First-principles data

According to GGA-PBEsol, NaCl-type gallium telluride (ε_biax = +2.25% in the (001) plane) has a density of 6.531 g/cm³, a mean distance to the nearest neighbour of 2.859 Å, a shortest distance from Ga to its first shell of neighbours of 2.859 Å, a longest distance from Ga to its first shell of neighbours of 2.962 Å and a strain normal to the (001) plane of -1.312 %. Experimentally, unstrained GaTe (monoclinic, C2/m) has a density of 5.44 g/cm³.
According to r²SCAN, Ca2MgTe3 in P-3m1 has a density of 4.433 g/cm³, a mean distance to the nearest neighbour of 3.093 Å, a lattice constant a of 4.409 Å, a lattice constant c of 10.84 Å and a mean distance from the Te site to its 6 nearest neighbours of 3.123 Å.
According to r²SCAN, GeSi6C in P3m1 has a density of 2.923 g/cm³, a mean distance to the nearest neighbour of 2.216 Å, a lattice constant a of 3.674 Å, a lattice constant c of 12.30 Å and a mean distance from the Ge site to its first shell of neighbours of 2.029 Å.
According to GGA-PBEsol, Rb2Li2SSe in P4mm has a density of 3.379 g/cm³, a mean distance to the nearest neighbour of 2.823 Å, a lattice constant a of 4.458 Å, a lattice constant c of 7.317 Å and a mean distance from the Rb site to its first shell of neighbours of 3.485 Å.
According to r²SCAN, CuZnScSe3 in Cm has a density of 4.782 g/cm³, a mean distance to the nearest neighbour of 2.450 Å, a lattice constant a of 13.40 Å, a lattice constant b of 4.097 Å, a lattice constant c of 5.729 Å and a β of the conventional cell of 114.9 °.
According to HSE, SrYAgSe3 in Cmcm has a density of 5.597 g/cm³, a mean distance to the nearest neighbour of 2.742 Å, a lattice constant a of 4.180 Å, a lattice constant b of 13.81 Å, a lattice constant c of 10.71 Å and a mean distance from the Ag site to its 4 nearest neighbours of 2.619 Å.
According to r²SCAN, AuIn4AlSe8 in P-42m has a density of 5.536 g/cm³, a mean distance to the nearest neighbour of 2.518 Å, a lattice constant a of 5.840 Å, a lattice constant c of 11.56 Å and a mean distance from the Au site to its 4 nearest neighbours of 2.617 Å.
According to r²SCAN, BaSrMgMoO6 in F-43m has a density of 5.719 g/cm³, a mean distance to the nearest neighbour of 2.118 Å, a lattice constant a of 8.002 Å and a mean distance from the Mg site to its 6 nearest neighbours of 2.081 Å.
At the r²SCAN level, SrCa3Rh in Pm-3m shows a density of 2.857 g/cm³, a mean distance to the nearest neighbour of 3.061 Å, a lattice constant a of 5.653 Å and a mean distance from the Rh site to its 6 nearest neighbours of 2.826 Å.
According to r²SCAN, Rb2PdF2I2 in Pmm2 has a density of 4.299 g/cm³, a mean distance to the nearest neighbour of 2.475 Å, a lattice constant a of 4.158 Å, a lattice constant b of 7.323 Å, a lattice constant c of 7.221 Å and a mean distance from the I site to its first shell of neighbours of 2.540 Å.
At the r²SCAN level, Cs4Li4PoTe3 in I4mm shows a density of 4.396 g/cm³, a mean distance to the nearest neighbour of 3.218 Å, a lattice constant a of 7.209 Å, a lattice constant c of 16.74 Å and a mean distance from the Li site to its 4 nearest neighbours of 2.937 Å.
At the r²SCAN level, HfTiN in P4/nmm shows a density of 9.746 g/cm³, a mean distance to the nearest neighbour of 2.129 Å, a lattice constant a of 3.210 Å, a lattice constant c of 7.948 Å and a mean distance from the Ti site to its first shell of neighbours of 2.086 Å.
According to GGA-PBEsol, La3Ga in I4/mmm has a density of 7.225 g/cm³, a mean distance to the nearest neighbour of 3.367 Å, a lattice constant a of 4.762 Å, a lattice constant c of 9.860 Å and a mean distance from the Ga site to its 12 nearest neighbours of 3.407 Å.
According to HSE, NaSr2AcTeSe3 in Pm has a density of 5.109 g/cm³, a mean distance to the nearest neighbour of 3.125 Å, a lattice constant a of 7.759 Å, a lattice constant b of 4.503 Å, a lattice constant c of 7.819 Å and a β of the conventional cell of 110.0 °.
At the HSE level, Fe4As3PTe4 in P1 shows a density of 7.921 g/cm³, a mean distance to the nearest neighbour of 2.367 Å, a lattice constant a of 6.068 Å, a lattice constant b of 6.115 Å, a lattice constant c of 6.132 Å and a mean distance from P to its 3 nearest neighbours of 2.248 Å.
At the r²SCAN level, Nb2VC3 in P4/mmm shows a density of 7.127 g/cm³, a mean distance to the nearest neighbour of 2.146 Å, a lattice constant a of 3.112 Å, a lattice constant c of 13.12 Å and a mean distance from the Nb site to its 6 nearest neighbours of 2.203 Å.
According to HSE, cesium metaphosphate in Immm has a density of 3.075 g/cm³, a mean distance to the nearest neighbour of 1.883 Å, a lattice constant a of 6.377 Å, a lattice constant b of 8.440 Å, a lattice constant c of 8.503 Å and a mean distance from O to its nearest neighbour of 1.536 Å.
According to GGA-PBEsol, Hf3Ag2AuZn6 in Immm has a density of 11.61 g/cm³, a mean distance to the nearest neighbour of 2.734 Å, a lattice constant a of 4.484 Å, a lattice constant b of 6.355 Å, a lattice constant c of 13.46 Å and a mean distance from Ag to its 8 nearest neighbours of 2.756 Å.
At the r²SCAN level, K2CaCdBi2 in P-4m2 shows a density of 4.920 g/cm³, a mean distance to the nearest neighbour of 3.322 Å, a lattice constant a of 5.060 Å, a lattice constant c of 8.550 Å and a mean distance from the Bi site to its 4 nearest neighbours of 3.133 Å.
According to r²SCAN, Ca2ZnSSe2 in Cmc21 has a density of 3.360 g/cm³, a mean distance to the nearest neighbour of 2.504 Å, a lattice constant a of 14.03 Å, a lattice constant b of 7.889 Å, a lattice constant c of 5.993 Å and a mean distance from the Ca site to its 4 nearest neighbours of 2.864 Å.
At the r²SCAN level, Li2AlGaS3Se in P1 shows a density of 2.867 g/cm³, a mean distance to the nearest neighbour of 2.323 Å, a lattice constant a of 5.619 Å, a lattice constant b of 5.683 Å, a lattice constant c of 6.514 Å and a mean distance from Ga to its 4 nearest neighbours of 2.316 Å.
According to r²SCAN, SrCuP in P63/mmc has a density of 4.872 g/cm³, a mean distance to the nearest neighbour of 2.641 Å, a lattice constant a of 4.104 Å, a lattice constant c of 8.512 Å and a mean distance from the Sr site to its 12 nearest neighbours of 3.185 Å. When it is measured, a = 4.146, c = 8.376 Å (X-ray diffraction).
According to r²SCAN, Nb6RhAu in Pm-3 has a density of 10.25 g/cm³, a mean distance to the nearest neighbour of 2.632 Å, a lattice constant a of 5.179 Å, a mean distance from Rh to its 12 nearest neighbours of 2.885 Å and a mean distance from Au to its 12 nearest neighbours of 2.905 Å.
According to r²SCAN, CoCu5 in Cmmm has a density of 9.064 g/cm³, a mean distance to the nearest neighbour of 2.524 Å, a lattice constant a of 3.609 Å, a lattice constant b of 10.66 Å, a lattice constant c of 3.588 Å and a mean distance from the Co site to its 12 nearest neighbours of 2.534 Å.
According to r²SCAN, CuMgZnAlTe4 in I-4 has a density of 4.905 g/cm³, a mean distance to the nearest neighbour of 2.638 Å, a lattice constant a of 6.170 Å, a lattice constant c of 12.28 Å, a mean distance from Zn to its 4 nearest neighbours of 2.650 Å and a mean distance from Mg to its 4 nearest neighbours of 2.776 Å.
According to r²SCAN, ordered Mo0.4W0.6C in Amm2 has a density of 12.84 g/cm³, a mean distance to the nearest neighbour of 2.193 Å, a lattice constant a of 2.829 Å, a lattice constant b of 14.56 Å, a lattice constant c of 5.045 Å and a mean distance from the Mo site to its 6 nearest neighbours of 2.204 Å.
According to GGA-PBEsol, NbGaN2 in P3m1 has a density of 6.404 g/cm³, a mean distance to the nearest neighbour of 1.982 Å, a lattice constant a of 3.173 Å, a lattice constant c of 5.669 Å and a mean distance from the Ga site to its 4 nearest neighbours of 1.951 Å.
At the r²SCAN level, ordered Si0.5Ge0.5O2 in P21212 shows a density of 5.446 g/cm³, a mean distance to the nearest neighbour of 1.801 Å, a lattice constant a of 4.185 Å, a lattice constant b of 4.628 Å, a lattice constant c of 5.187 Å and a mean distance from the Si site to its 6 nearest neighbours of 1.801 Å.
At the HSE level, YSeO3F in P21/m shows a density of 3.875 g/cm³, a mean distance to the nearest neighbour of 1.852 Å, a lattice constant a of 4.393 Å, a lattice constant b of 7.010 Å, a lattice constant c of 6.565 Å and a β of the conventional cell of 95.29 °.
According to HSE, SrPtO3 in P63mc has a density of 7.491 g/cm³, a mean distance to the nearest neighbour of 2.104 Å, a lattice constant a of 5.546 Å, a lattice constant c of 5.504 Å and a mean distance from the Pt site to its 6 nearest neighbours of 2.010 Å.
At the r²SCAN level, Au in Fm-3m (+2% uniaxial strain along [110]) shows a density of 18.59 g/cm³, a mean distance to the nearest neighbour of 2.908 Å, a shortest distance from Au to its first shell of neighbours of 2.908 Å, a longest distance from Au to its first shell of neighbours of 2.975 Å and a mean transverse strain of -0.827 %. As measured, unstrained Au (native gold, Fm-3m) has a density of 19.3 g/cm³.
According to r²SCAN, Co2Sn3Ge in Pn-3m has a density of 8.297 g/cm³, a mean distance to the nearest neighbour of 2.609 Å, a lattice constant a of 6.026 Å, a mean distance from Sn to its 4 nearest neighbours of 2.609 Å and a mean distance from Ge to its 4 nearest neighbours of 2.609 Å.